DFT results

Task: estimate the DFT (PBEsol) result for scheelite-type CeAsO₄.
Answer: density 6.073 g/cm³, mean distance to the nearest neighbour 1.847 Å, lattice constant a 5.154 Å, lattice constant c 11.49 Å and mean distance from the Ce site to its 8 nearest neighbours 2.450 Å
When it is measured, a = 5.146 Å (powder X-ray diffraction).

Task: estimate the r2SCAN meta-GGA result for monoclinic NiP₂.
Answer: volume 14.7 Å³ per atom
Experiment gives it a volume of 14.59 Å³/atom (diffraction).

Q: What does DFT (PBE) give for ordered Ge₀.₂₅Si₀.₇₅O₂ [P2/m] (+2% biaxial strain parallel to (010), zero out-of-plane strain)?
A: The calculated smallest direct gap is 3.467 eV.

Task: estimate the DFT (PBE) result for PbSnTi₂O₆ [P4/mmm].
Answer: hole mass (harmonic mean over directions) 0.368 m_e

Task: estimate the DFT (PBE) result for Tl3SbTe3 [R3m] (+4.5% shear strain between [1-100] and [0001]).
Answer: mean distance to the nearest neighbour 3.050 Å, shortest distance from Sb to its first shell of neighbours 2.831 Å and longest distance from Sb to its first shell of neighbours 2.831 Å

Task: estimate the DFT (PBEsol) result for CuAu-ordered GaAlN2 [P-4m2] (+4.5% shear strain between [110] and [001]).
Answer: lowest optical phonon at the zone centre (negative if imaginary) 250.9 cm⁻¹ and mean electronic relative permittivity 5.210
Experimentally, Al0.5Ga0.5N (alloy, P63mc) has an electronic permittivity of 4.4 (film, in the basal plane, infrared ellipsometry).

Q: What does DFT (PBE) give for Ag₂CoSn [Pm]?
A: The density is 9.392 g/cm³, the mean distance to the nearest neighbour is 2.721 Å, the lattice constant a is 5.189 Å, the lattice constant b is 4.524 Å, the lattice constant c is 5.931 Å and the β of the conventional cell is 92.33 °.

Q: What does DFT (PBE) give for MnFe₂ [P3̄m1] (remark: doubtful: it includes the strain energy of another functional's geometry)?
A: The formation energy is 0.23 eV per atom.

Q: What does PBEsol+D3 give for β-quartz GeO2 [P6222]?
A: The calculated band gap is 3.03 eV.
When GeO2 (rutile, P42/mnm) is measured, the optical gap is 5.35 eV (direct-allowed transition).

Task: estimate the DFT (PBEsol) result for a two-dimensional (2D) nanosheet of Sb₂Se₂Te (remark: doubtful).
Answer: electron affinity 4.79 eV

Task: estimate the DFT (PBEsol) result for ZnHgSSe [R3m] (-1% uniaxial strain parallel to [112̄0]).
Answer: energy relative to the unstrained cell 0.463 meV/atom and uniaxial stress, positive in tension -0.580 GPa

Task: estimate the PBEsol+D3 result for Na₂SiO₃ [Cmc2₁].
Answer: calculated band gap 3.98 eV

Task: estimate the PET-MAD-S 1.6 (machine-learned potential) result for ordered Ge₀.₇₅Si₀.₂₅ [P6₃mc].
Answer: volume 22.1 Å³ per atom

Task: estimate the vdW-DF result for Hf7CN6 [R-3m] (+1% biaxial strain in the (0001) plane).
Answer: density of states within about 0.4 eV of the Fermi level 0.287 states/eV per atom

Task: estimate the DFT (PBEsol) result for vacancy-ordered double perovskite K₂TiCl₆ (+0.8% uniaxial strain parallel to [110]) (remark: doubtful).
Answer: hole mass (harmonic mean over directions) 1.375 m_e

Task: estimate the SevenNet-l3i5 (machine-learned potential) result for chalcopyrite AgInS₂ [I4̄2d] (biaxial ε_∥ = -2%, (110) plane).
Answer: volume 24.8 Å³ per atom
When unstrained AgInS2 (I-42d) is measured, the volume is 24.16 Å³/atom (diffraction).

Q: What does DFT (PBE) give for tetragonal ZrO₂?
A: The energy relative to the P21/c structure is 37.20 meV/atom.

Task: estimate the DFT (PBEsol) result for Hf₄Nb [P3̄m1] (pressurized to 0.5 GPa).
Answer: density of states within about 0.2 eV of the Fermi level 0.904 states/eV per atom

Task: estimate the DFT (PBE) result for dhcp Pd [P63/mmc] (+3% biaxial strain in the (0001) plane).
Answer: strain normal to the (0001) plane -2.881 %

Q: What does r2SCAN meta-GGA give for Ag₂PbSnS₄ [C2/m]?
A: The formation energy is -0.36 eV per atom.

Q: What does PET-OMAD-S (machine-learned potential) give for L12 Pt3Pb [Pm-3m]?
A: The longitudinal speed of sound in a polycrystal is 3.567 km/s, the transverse speed of sound in a polycrystal is 1.549 km/s and the elastic Debye temperature is 203.2 K.

Task: estimate the DFT (PBE) result for PbSiGeC [R3m] (at the lattice parameters of SnSiGeC).
Answer: mean distance to the nearest neighbour 2.094 Å and mean distance from the Pb site to its 3 nearest neighbours 2.319 Å

Task: estimate the DFT (PBEsol) result for a sheet of LiBr (+1.6% biaxial strain in its plane).
Answer: electron affinity 2.03 eV

Q: What does DFT (PBE) give for ordered In₀.₂₅Ga₀.₇₅P [Pm]?
A: The density is 4.190 g/cm³, the mean distance to the nearest neighbour is 2.402 Å, the lattice constant a is 6.524 Å, the lattice constant b is 3.958 Å, the lattice constant c is 6.873 Å and the β of the conventional cell is 90.00 °.